Formula	Symmetry	Case	Functional	Remark	Calculated band gap [eV]	lab value
AgCuIn2S4	I-4	(100) surface, 8.4 Å film	DFT-HSE06	-	1.59	-
TlPb	R-3m	(11-20) surface, 10.3 Å film	AM05	-	0.00	-
VTaC2	R-3m	(10-10) surface, 3.6 Å film	DFT (LDA)	-	0.00	-
HfSnS2Se2	Pm	-	HSEsol	doubtful: so small a gap may close between the k-points	0.04	-
TaCr4NbC6	Pmmm	-	DFT (LDA)	-	0.00	-
L12 NiPt3	Pm-3m	-	r2SCAN+rVV10	-	0.00	-
HfGeO4	Pc	-	GW (G0W0 from PBEsol)	-	5.19	-
2H-germanium	-	(10-11)-oriented surface, 10.7 Å slab, dangling bonds saturated with H	DFT-HSE06	-	1.35	-
Cd3S2Se	Cm	-	DFT-PBE	-	0.80	-
InAlS3	Cm	sheet, 1 layer	HSE06@PBE	-	2.17	-
Al3PAs2	Imm2	(0 1 0)-oriented surface, 12.0 Å thick film	PW91	-	1.12	-
Cd2Zn8Te5SSe4	Pm	-	DFT (LDA)	-	0.40	-
dicopper oxide	Pn-3m	-	DFT-HSE06	-	1.92	band gap = 2.12 eV (300 K)
BiSbSTe2	R3m	2D form, 1-layer slab	DFT-HSE06	-	1.25	-
TiWO5	Pmn21	(1 0 0)-oriented surface, 3.8 Å thick film	DFT-r2SCAN	-	3.06	-
monoclinic Cu2GeS3	Cc	(010) surface, 5.7 Å film	B3LYP	-	1.20	bulk Cu2GeS3 (Cc): band gap = 1.59 eV (exciton photoluminescence)
w-BN	P63mc	-	DFT-PBE	-	5.21	BN (hexagonal, P63/mmc): band gap = 5.8 eV (direct)
PdSn	Pnma	(001) surface, 12.6 Å film	DFT (LDA)	-	0.00	bulk PdSn (B31, Pnma): band gap = 0 eV (a metal, no gap)
Al3InB2N6	P1	-	PBE+D3(BJ)	-	3.26	-
lithium metaniobate	C2/c	(0 0 1)-oriented surface, 4.9 Å thick film	DFT-PBEsol	-	2.94	bulk LiNbO3 (R3c): optical gap = 3.8 eV (optical absorption)
MnP-type cobalt monophosphide	-	-	DFT-PBEsol	-	0.00	-
KI	Fm-3m	(001) surface, 10.5 Å film	DFT-PBE	-	3.91	bulk KI (rocksalt, Fm-3m): band gap = 6.2 eV
SrPbZrTiO6	Pm	-	PBEsol0	-	4.93	-
strontium cerium oxide	P3m1	(11-20)-oriented surface, 7.7 Å thick film	DFT-HSE06	-	3.63	-
Ga2SeS	Pmn21	(110) surface, 10.4 Å film	PBE0@PBE	-	2.90	-
actinium	Fm-3m	(1 1 0)-oriented surface, 9.8 Å thick film	DFT (LDA)	-	0.00	-
WSiC2	P3m1	(11-20)-oriented surface, 9.3 Å thick film	DFT-PBE	-	0.00	-
In3AsSb2	P3m1	(11-20)-oriented surface, 6.8 Å thick film	revPBE	-	0.32	-
AlBN2	Pmc21	-	HSE06@PBE	-	5.47	-
rutile GeO2	P42/mnm	(001) surface, 10.2 Å film	HSE06@PBE	-	2.08	bulk GeO2 (rutile, P42/mnm): band gap = 4.68 eV (10 K, optical absorption)
GeSSe	P3m1	2D form, 3 layers thick	r2SCAN+D3(BJ)	doubtful: the gap is so narrow that the bands may be crossed or inverted	0.06	-
TiPtSi2	Pmn21	(1 0 0)-oriented surface, 5.4 Å thick film	DFT-PBE	-	0.00	-